DFT results

When B1 zirconium nitride is calculated with RPBE, the formation energy is -1.78 eV per atom. Measurements on it find a formation enthalpy of -368.4 kJ/mol (B1). When the θ-alumina (100) surface (5.8 Å film) is calculated with optB88-vdW (remark: doubtful: it includes the strain energy of another functional's geometry), the surface energy is 0.89 J/m². In the lab, Al2O3 (phase not stated) shows a mean surface energy of 0.905 J/m² (polycrystal). When the sodium chloride (001) surface (11.2 Å film) is calculated with PET-MAD-S 1.6 (machine-learned potential), the surface energy is 0.20 J/m². When it is measured, the surface energy is 0.3 J/m² ((001) face, extrapolated to 0 K, cleavage or contact angle). We ran PET-OMat-S (machine-learned potential) on orthorhombic InSc5Y2N8 (Cmmm) and found that its formation energy is -1.59 eV per atom. When a neutral missing S atom in cubic cobalt antimony sulfide (P213) (24-atom cell) is calculated with r2SCAN meta-GGA, the computed widest gap near the Fermi level is 0.284 eV and the computed gap between filled and empty levels is 0.284 eV. In the lab, CoSbS (Pbca) shows an optical gap of 0.62 eV (roughly, below 200 K, by extrapolating the optical absorption edge, on a single crystal). When the tetragonal InSc4N5 (110) surface (I4/mmm) (6.8 Å film) is calculated with DFT (PBE), the electron affinity is 2.79 eV. When a neutral missing Sc atom in trigonal AlScN2 (P3m1) (36-atom cell) is calculated with DFT (PBE), the mean outward shift of the defect site's first shell of neighbours is 0.037 Å and the largest shift of a host atom is 0.239 Å. We ran DFT (PBEsol) on a neutral missing Cu atom (site 2 of 2) in hexagonal Cu6RhIr (P-6m2) (24-atom cell) and found that its density of states within about 0.4 eV of the Fermi level is 0.858 states/eV per atom.